First-principles data

Crystal & Symmetry & Case & Theory & Volume [Å³ per atom] & experiment \\
\hline
Hf2Ti2NbN5 & R-3m & (0001) plane strained biaxially by +1.2% & r²SCAN & 10.8 & - \\
Ba2AuP & R3m & - & N12 & 35.9 & - \\
Hf4NiPd7Pb4 & P-43m & - & PBEsol & 17.8 & - \\
Mn2Fe2PtNi3 & I4mm & - & PBEsol & 11.4 & - \\
CuGaSi2O6 & R3 & (0001) plane strained biaxially by -1% & PBEsol & 8.8 & - \\
CdHg2ZnS4 & Ama2 & - & PBEsol & 23.6 & - \\
Sc2Pt8P & P4/mmm & at p = 3 GPa & r²SCAN & 15.5 & - \\
Eu2H3Cl & P-3m1 & - & PET-OMat-S (machine-learned potential) & 16.0 & - \\
zirconium triselenide (ZrSe3) & Cmcm & (010) plane strained biaxially by -2% & rev-vdW-DF2 & 23.2 & unstrained ZrSe3 (P21/m): volume = 23.74 Å³/atom (diffraction) \\
RbKBa2Sb2 & P-6m2 & - & r²SCAN & 39.9 & - \\
AuScBrI3 & P1 & - & optB88-vdW & 39.5 & - \\
Cd2Al2SiGeO8F2 & C2 & uniaxial strain ∥ [010]: -0.8% & r²SCAN & 10.9 & - \\
NaK5P2 & P3m1 & - & r2SCAN-L & 33.1 & - \\
ZrSnPtSe6 & P3m1 & +1% biaxial strain in the (0001) plane & rVV10 & 25.2 & - \\
AgInSeTe & R3m & +1.2% biaxial strain in the (0001) plane & r²SCAN & 31.7 & - \\
chalcopyrite AgInSe2 & I-42d & +0.8% uniaxial strain along [001] & rSCAN & 28.0 & unstrained AgInSe2 (I-42d): volume = 27.00 Å³/atom (diffraction) \\